Computed values

* tetragonal Ga<sub>2</sub>MoRh<sub>3</sub> [No. 123]: HSEsol density of states within about 0.2 eV of the Fermi energy 0.276 states/eV per atom, G<sub>Hill</sub> 132.8 GPa, VRH-averaged elastic modulus E 341.6 GPa, elastic modulus C<sub>11</sub> 469.2 GPa, elastic modulus C<sub>12</sub> 137.7 GPa, elastic modulus C<sub>13</sub> 202.1 GPa
* GaTe [R-3m]: rVV10 (remark: without LO-TO splitting) highest-frequency Γ mode without LO–TO splitting 266 cm^-1; vs experimental value: GaTe (monoclinic layered, C2/m): highest zone-centre phonon = 280 cm⁻¹ (300 K, Raman spectroscopy)
* cubic CoGaRuTi [No. 216]: BEEF-vdW density of states within about 0.2 eV of the Fermi energy 0.151 states/eV per atom, average electron speed at the Fermi level 2.858 10⁵ m/s
* monoclinic Ag<sub>3</sub>Au<sub>2</sub>Sn [No. 5]: r²SCAN density of states within about 0.4 eV of the Fermi energy 0.256 states/eV per atom, highest Gamma-point phonon wavenumber of the calculated cell 147.5 cm^-1, ΔE<sub>mix</sub> vs. R32 Au<sub>5</sub>Sn and R32 Ag<sub>5</sub>Sn -40.00 meV/atom
* ZnWO4 [P2/c]: PET-OMAD-S (machine-learned potential) lowest zone-center optical phonon frequency (negative if imaginary) 87.58 cm^-1
* trigonal B<sub>2</sub>C<sub>8</sub>HgN<sub>8</sub> [No. 164], +3% (0001) biaxial strain, out-of-plane dimension fixed: SCAN calculated E<sub>g</sub> 5.17 eV
* trigonal C<sub>4</sub>GeSi<sub>3</sub>Sn<sub>2</sub> [No. 156], -0.5% [11-20] uniaxial strain: r²SCAN density of states within about 0.2 eV of the Fermi energy 0.091 states/eV per atom, E<sub>strain</sub> 0.280 meV/atom, σ<sub>uniaxial</sub> (tensile > 0) -1.250 GPa
* monoclinic Ca<sub>4</sub>Se<sub>5</sub>Sr<sub>2</sub>Te [No. 5], under +2.25% shear between [100] and [010]: r²SCAN (remark: without LO-TO splitting) highest-frequency Γ mode without LO–TO splitting 228 cm^-1
* triclinic AuBaO<sub>4</sub> [No. 2]: GGA-PBEsol (remark: doubtful: it relaxed to a cell whose proportions differ from the given one's by over 8%) lowest zone-center optical phonon frequency (negative if imaginary) 58.38 cm^-1, orientationally averaged electronic relative permittivity ε<sub>r</sub>,∞ 6.218, n<sub>∞</sub> (orientational average) 2.494
* ZnGa2STe3 [P1]: GGA-PBEsol (remark: doubtful) orientationally averaged electronic relative permittivity ε<sub>r</sub>,∞ 9.993, n<sub>∞</sub> (orientational average) 3.161
* orthorhombic NbNi<sub>2</sub>Ta<sub>3</sub>W<sub>6</sub> [No. 71]: r²SCAN V/N 15.7 Å^3/atom
* orthorhombic Cl<sub>4</sub>O<sub>4</sub>Sc<sub>3</sub>V [No. 42]: r2SCAN0 total magnetic moment per atom 0.17 μB/atom
* triclinic ordered SrSe<sub>1.5</sub>S<sub>1.5</sub> [No. 1]: GGA-PBEsol calculated E<sub>g</sub> 0.83 eV
* Ca2EuZn2Ga [I4/mmm]: PET-OMat-S (machine-learned potential) E<sub>form</sub> -0.33 eV per atom
* tetragonal InZr<sub>3</sub> [No. 139]: GGA-PBEsol ρλ perpendicular to the c-axis 10.21 10⁻¹⁶ Ω m², ρλ product along [001] 20.41 10⁻¹⁶ Ω m²
* monoclinic BiSbTe<sub>3</sub> [No. 10], external pressure of 1 GPa: r2SCAN+D3(BJ) cell length a 7.476 angstrom, unit-cell edge length b 4.306 angstrom, lattice parameter c 10.52 angstrom, D<sub>calc</sub> 7.207 g cm⁻³, mean NN distance 3.035 angstrom, shortest Te nearest-neighbour distance 2.980 angstrom
* tetragonal AsBa<sub>2</sub>Cl [No. 123]: PET-MAD-S 1.6 (machine-learned potential) V/N 35.9 Å^3/atom
* orthorhombic MnTe [No. 36], +2.4% [100] uniaxial strain: LDA largest atomic spin magnetic moment 4.482 μB; vs experimental value: unstrained MnTe (NiAs type, P63/mmc): ordered moment = 5 μB (for Mn)
* tetragonal CuInY [No. 107]: LDA E<sub>form</sub> -0.28 eV per atom
* rhombohedral MoO<sub>6</sub>TaV<sub>2</sub> [No. 146], external pressure of 2.5 GPa: GGA-PBEsol (remark: doubtful: it relaxed to a cell whose proportions differ from the given one's by over 8%) largest atomic spin magnetic moment 1.514 μB
* monoclinic BaO<sub>8</sub>P<sub>2</sub>Si [No. 12], external pressure of 6 GPa: r²SCAN low-frequency dielectric constant 7.3
* Ag2GeMoN4 [I-4]: DD-r2SCANH calculated minimum direct band gap 1.911 eV
* monoclinic Ni<sub>2</sub>Pt<sub>2</sub>W [No. 12]: GGA-PBEsol E<sub>form</sub> -0.25 eV per atom
* triclinic C<sub>4</sub>F<sub>12</sub>P<sub>2</sub> [No. 2]: rVV10 lowest zone-center optical phonon frequency (negative if imaginary) 24.82 cm^-1
* CaZn4Se4Te [Imm2], +4.5% shear strain between [100] and [010]: HSE calculated minimum direct band gap 1.995 eV
* trigonal Ge<sub>2</sub>InScSe<sub>5</sub> [No. 156]: rev-vdW-DF2 density of states within about 0.2 eV of the Fermi energy 0.321 states/eV per atom
* tetragonal BCaNNi [No. 129]: r²SCAN (remark: without LO-TO splitting) highest-frequency Γ mode without LO–TO splitting 1257 cm^-1
* MgHgZn2Te2Se2 [C2]: SevenNet-0 (machine-learned potential) isotropic aggregate V<sub>S</sub> 1.619 km s⁻¹, Debye temperature from elastic constants 176.1 K
* monoclinic AsIn<sub>3</sub>P<sub>2</sub>Te<sub>3</sub>Zn<sub>3</sub> [No. 8]: HISS polycrystalline P-wave velocity 4.368 km s⁻¹, isotropic aggregate V<sub>S</sub> 2.407 km s⁻¹, Debye temperature from elastic constants 265.5 K
* orthorhombic Ca<sub>3</sub>CdO<sub>4</sub> [No. 47]: GGA-PBEsol incompressibility 121 GPa
* rhombohedral BiO<sub>6</sub>ScZn<sub>2</sub> [No. 146]: r²SCAN lowest zone-center optical phonon frequency (negative if imaginary) 101.4 cm^-1, orientationally averaged electronic relative permittivity ε<sub>r</sub>,∞ 5.040, n<sub>∞</sub> (orientational average) 2.245
* tetragonal AlCo<sub>2</sub>La<sub>2</sub>Si [No. 99]: PET-OMat-S (machine-learned potential) E<sub>form</sub> -0.51 eV per atom